Calculated properties

compound, space group, system, method, remark, result, measured
triclinic In₂SSn, P1, -, PBEsol, -, formation energy -0.1 eV/atom, -
monoclinic I₅TlZn₂, C2, -, PBEsol, without LO-TO splitting, highest zone-center phonon 201 cm-1, -
SrAl2O4, P21, -1.5% biaxial strain in the (100) plane, r2SCAN, -, longest distance from O to its first shell of neighbours 1.769 Å; strain normal to the (100) plane 1.139 %, -
TiNbV2Pd12, I4/mmm, -, PBEsol, -, density of states within about 0.4 eV of the Fermi level 0.783 states/eV per atom; largest spin moment on one atom 1.649 μB, -
orthorhombic BaHf₂O₆Pb, Pmm2, +4.5% shear strain between [001] and [010], PBEsol, -, energy relative to the unstrained cell 6.278 meV/atom; shear stress 3.160 GPa, -
tetragonal GeRh₄Sc₂Sn, P4/nmm, -, PET-OMat-S (machine-learned potential), -, lowest optical phonon at the zone centre (negative if imaginary) 62.18 cm⁻¹, -
monoclinic Se₇Sn₅, C2/m, -, PET-OMat-S (machine-learned potential), -, shear modulus (Hill average) 12.13 GPa; Young's modulus (Hill average) 30.09 GPa; Poisson's ratio (Hill average) 0.240; longitudinal speed of sound in a polycrystal 2.511 km/s; transverse speed of sound in a polycrystal 1.468 km/s; elastic Debye temperature 159.3 K, -
tetragonal P₃Rh₄Sr, P4/mmm, +2.4% shear strain between [110] and [001], MACE-MPA-0 (machine-learned potential), -, energy relative to the unstrained cell 0.548 meV/atom; shear stress 0.439 GPa, -
HgZn5Se2Te4, P3m1, -, AM05, -, volume 27 Å³/atom, -
monoclinic C₆H₂Cl₂O₄, P2₁/c, -, HSE06+D3(BJ), -, computed band gap 2.1 eV, -
tetragonal Ce₃La₃MgSn, P-4m2, +1% biaxial strain in the (110) plane, SevenNet-l3i5 (machine-learned potential), -, "energy relative to the unstrained cell 0.988 meV/atom; mean in-plane stress, positive in tension 0.509 GPa", -
InTe, C2/m, -, LDA, -, volume 33 Å³/atom, InTe (Fm-3m): volume 29.22 Å³/atom (diffraction)
trigonal Cl₆CrRbV, P-31c, -, HSE06, doubtful: it includes the strain energy of another functional's geometry, energy relative to the P312 order -0.120 meV/atom, -
C2Cl16Si6, P-1, at 1.5 GPa, HSE06+D3, -, computed band gap 5.9 eV, -
NbV2Ge, Ama2, on the lattice of NbV2Si, r2SCAN, -, bulk modulus 215 GPa, -
orthorhombic CGePb, Ima2, at 9 GPa, r2SCAN, -, volume 18 Å³/atom, -
InN, F-43m, at 5 GPa, HSE06, -, computed smallest direct gap 0.660 eV, "InN (zincblende, F-43m) at ambient pressure: band gap 0.61 eV (direct)"
tetragonal Pb₄SeSnTe₄, I4/mmm, -, HSE06, -, computed smallest direct gap 0.794 eV, -
WV3O8, Cmmm, -, PET-OMat-S (machine-learned potential), -, lowest optical phonon at the zone centre (negative if imaginary) -741.5 cm⁻¹, -
kyanite (Al2SiO5), P-1, -3.6% biaxial strain in the (100) plane, PBEsol, -, volume 9 Å³/atom, unstrained Al2SiO5 (P-1): volume 9.14 Å³/atom (diffraction)
C9H10P2, P21, -, optB88-vdW, doubtful: it includes the strain energy of another functional's geometry, formation energy 0.1 eV/atom, -
rhombohedral Ag₂Cl₆NaY, R3, -, PBEsol, -, elastic Debye temperature 161.4 K, -
monoclinic PtS₈SnTi₂, P2/m, -, rev-vdW-DF2, -, formation energy -0.9 eV/atom, -
hexagonal CsIrS₂, P6₃/mmc, -, SCAN, -, hole mass (harmonic mean over directions) 0.805 m_e, -